Simulation summary

| Compound | Symmetry | Case | Functional | Remark | Result | measured |
|---|---|---|---|---|---|---|
| trigonal PbCaSeO<sub>6</sub> | P312 | - | HSE06 hybrid DFT | - | computed lowest direct band-gap energy E<sub>dir</sub> 3.402 eV | - |
| Re2MoS6 | - | sheet | r2SCAN meta-GGA | - | formation enthalpy -0.53 eV atom⁻¹ | - |
| tetragonal ordered Zr<sub>0.75</sub>Ti<sub>0.25</sub>O<sub>2</sub> | I-42m | +0.8% (001) biaxial strain | HSE06 hybrid DFT | - | average volume per atom 11.1 A^3/atom | - |
| Li8Ga | I4/mmm | - | DFT (PBEsol) | - | density 1.271 g/cm^3; unit cell dimension a 8.937 Å; unit-cell parameter c 4.096 Å | - |
| monoclinic HgAu<sub>2</sub>SiSTe<sub>3</sub> | Cm | - | SevenNet-0 (machine-learned potential) | - | minimum optical phonon frequency ω<sub>min</sub> at the Γ point (imaginary modes negative) 14.35 cm-1 | - |
| LaBiGeN2O2 | P3m1 | - | DFT (PBEsol) | doubtful | computed band gap E<sub>g</sub> 1.19 eV | - |
| zinc-blende CdS | F-43m | +3% uniaxial strain along [110] | HSE06 hybrid DFT | - | computed lowest direct band-gap energy E<sub>dir</sub> 1.998 eV; directionally averaged hole effective mass (harmonic mean) 0.410 m0; ΔE vs. the undeformed cell 3.681 meV atom⁻¹; applied uniaxial stress (σ > 0 for tension) 1.546 GPa | unstrained CdS (P63mc): hole mass = 0.8 m_e (300 K); unstrained CdS (zincblende, F-43m): band gap = 2.4 eV (300 K, direct) |
| trigonal AlGa<sub>2</sub>N<sub>3</sub> | P3m1 | +2% (0001) biaxial strain | evGW0@r2SCAN | - | computed band gap E<sub>g</sub> 3.99 eV | AlGa2N3 (alloy, P63mc): band gap = 4.09 eV (film, photoluminescence peak) |
| Mn3Ga | Pmm2 | - | PBEsol+DMFT | - | largest local d moment surviving at long times in the paramagnet 3.466 μB; maximum instantaneous local moment of a d shell 3.641 μB | - |
| tetragonal Al<sub>5</sub>NiRhRu<sub>3</sub> | P4mm | - | DFT (PBEsol) | - | average volume per atom 12.9 A^3/atom | - |
| Tl2AgSb | Amm2 | - | MS-PBEl | - | electronic DOS in a window of about ±0.2 eV centered on the Fermi energy 0.322 states/eV per atom | - |
| tetragonal In<sub>2</sub>Co<sub>2</sub>Ir<sub>2</sub>ZrHf | P-4m2 | - | DFT-LDA | - | electronic DOS in a window of about ±0.2 eV centered on the Fermi energy 0.632 states/eV per atom; spin polarisation of the electronic states near the Fermi level 3.10 %; maximum local spin moment 0.773 μB | - |
| trigonal SnMoZrSe<sub>6</sub> | P3m1 | - | rev-vdW-DF2 | - | electronic DOS in a window of about ±0.2 eV centered on the Fermi energy 0.271 states/eV per atom | - |
| NbCo3 | I4/mmm | - | r2SCAN meta-GGA | - | net spin moment 0.69 Bohr magnetons per atom | NbCo3 (C15, Fd-3m): saturation moment per atom = 0.128 μB |
| orthorhombic InBiSb<sub>2</sub>Te<sub>6</sub> | Imm2 | [001], [010] shear strain component = +3.6% | PET-OMat-S (machine-learned potential) | - | ΔE vs. the undeformed cell -0.047 meV atom⁻¹; shear stress τ 0.051 GPa | - |
| rhombohedral SrGeF<sub>6</sub> | R-3m | - | r2SCAN meta-GGA | - | Debye temperature (elastic) 354.5 K | - |
| rhombohedral Hf<sub>3</sub>Sc<sub>5</sub>N<sub>8</sub> | R-3m | - | DFT (PBEsol) | - | electronic DOS in a window of about ±0.4 eV centered on the Fermi energy 0.200 states/eV per atom | - |
| cotunnite HfO<sub>2</sub> | - | - | HSE06 hybrid DFT | - | computed lowest direct band-gap energy E<sub>dir</sub> 4.967 eV | HfO2 (monoclinic, P21/c): smallest direct gap = 5.61 eV (powder, 300 K, diffuse reflectance) |
| trigonal Zn<sub>2</sub>TlKAs<sub>2</sub> | P-3m1 | at the lattice parameters of KTlZn<sub>2</sub>P<sub>2</sub> | r2SCAN-L | - | electron effective mass m* 0.34 m0 | - |
| rhombohedral Zn<sub>6</sub>BeSe<sub>7</sub> | R3m | - | PET-OMat-S (machine-learned potential) | - | formation enthalpy -0.70 eV atom⁻¹ | - |
| NiAs-type BaO | P63/mmc | at 12 GPa | DD-PBE0 | - | computed lowest direct band-gap energy E<sub>dir</sub> 4.095 eV | BaO (NaCl type, Fm-3m) at ambient pressure: smallest direct gap = 3.98 eV (single crystal, 2 K, direct gap at X point) |
| triclinic C<sub>11</sub>H<sub>24</sub>Cl<sub>6</sub>In<sub>2</sub>Te<sub>2</sub> | P-1 | - | rVV10 | - | formation enthalpy -0.36 eV atom⁻¹ | - |
| rhombohedral CuLuO<sub>2</sub> | R-3m | - | DFT (PBEsol) | - | formation enthalpy -2.40 eV atom⁻¹ | - |
| trigonal Ni<sub>3</sub>Pd<sub>3</sub>Co<sub>4</sub> | P3m1 | - | SevenNet-l3i5 (machine-learned potential) | - | formation enthalpy 0.07 eV atom⁻¹ | - |
| rhombohedral Ag<sub>2</sub>KPCl<sub>6</sub> | R3 | +3% biaxial (0001) strain at constant perpendicular cell length | WC | - | computed band gap E<sub>g</sub> 2.68 eV | - |
| tetragonal Cu<sub>8</sub>Ir | I4/mmm | - | SevenNet-l3i5 (machine-learned potential) | - | C44 68.08 GPa; VRH Poisson's ratio 0.384; polycrystalline P-wave velocity 4.559 km/s; transverse wave speed c<sub>T</sub> in a polycrystalline solid 1.981 km/s; Debye temperature (elastic) 288.8 K | - |
| rhombohedral Fe<sub>3</sub>CdO<sub>4</sub> | R-3m | - | HSE06 hybrid DFT | - | net spin moment 0.00 Bohr magnetons per atom | - |
| monoclinic ZnBeSiGeAs<sub>4</sub> | C2 | C2 ordering | r2SCAN meta-GGA | - | average volume per atom 20.7 A^3/atom | - |
| monoclinic C<sub>6</sub>H<sub>5</sub>NO<sub>3</sub> | P2<sub>1</sub>/m | - | DFT-LDA | - | computed band gap E<sub>g</sub> 2.73 eV | - |
| orthorhombic CuSrSe<sub>2</sub> | Cmcm | - | rVV10 | - | computed band gap E<sub>g</sub> 0.00 eV | - |
| orthorhombic MgAg<sub>7</sub> | Fmmm | - | DFT (PBEsol) | - | minimum optical phonon frequency ω<sub>min</sub> at the Γ point (imaginary modes negative) 71.93 cm-1 | - |
| Zn4STe3 | P3m1 | - | DFT (PBEsol) | - | Hill shear modulus 24.28 GPa; Young's modulus (Voigt–Reuss–Hill average) 63.54 GPa; C11 88.48 GPa; C12 40.91 GPa; C13 32.59 GPa | - |